Calculated properties

MnLi31O8SeCl15 (P4mm); r2SCAN meta-GGA; formation energy: -1.96 eV/atom
Ca7Al (P4/mmm); r2SCAN meta-GGA; formation energy: -0.05 eV/atom
Zn2Be (P4/mmm); OFR2; volume: 13.4 Å³/atom
Ir2Si3S3 (R-3); HSE06 hybrid DFT; calculated band gap: 1.77 eV
Ta20C19 (C2/m); r2SCAN meta-GGA; shear modulus: 215 GPa; Young's modulus: 529 GPa
Al3Ni2Sr (Cmcm); r²SCAN, from the Fermi surface; mean plasma frequency: 3.37 eV
DyTlSe2 (R-3m); HSE06 hybrid DFT (remark: 4f levels left out); calculated least direct gap: 2.53 eV; calculated band gap with spin-orbit coupling: 1.61 eV
AlSc3O6 (R-3); a fit to the RPA's screening (on r²SCAN's bands); inverse range of the screening: 1.45 Å⁻¹
CuCeCs2F6 (Fm-3m); r²SCAN+U; volume: 18.9 Å³/atom
La5Si4 (P6/mmm), compare: mixture; LDA against the same mixture relaxed again; energy in LDA above the mixture of its competing phases: -28 meV per atom
AlAu3ReSi (P4/nmm); r2SCAN meta-GGA; volume: 15.5 Å³/atom
Ti3Zn2O (P4132), (221) surface; r2SCAN meta-GGA; adsorption energy of H by r2SCAN: -1.36 eV
TiHfTe (P4/nmm), (001) facet; r²SCAN+D4; work function: 3.89 eV
Ni20Mg3B6 (Fm-3m); r2SCAN meta-GGA; volume: 9.9 Å³/atom; vs expt.: volume 10.18 Å³/atom (diffraction)
SnAl2ZnAs4 (I-4); r²SCAN+rVV10; volume: 23.8 Å³/atom
Hg2Ba2LiRbSe2S2F2 (C2/m); HSE06 hybrid DFT; calculated least direct gap: 2.07 eV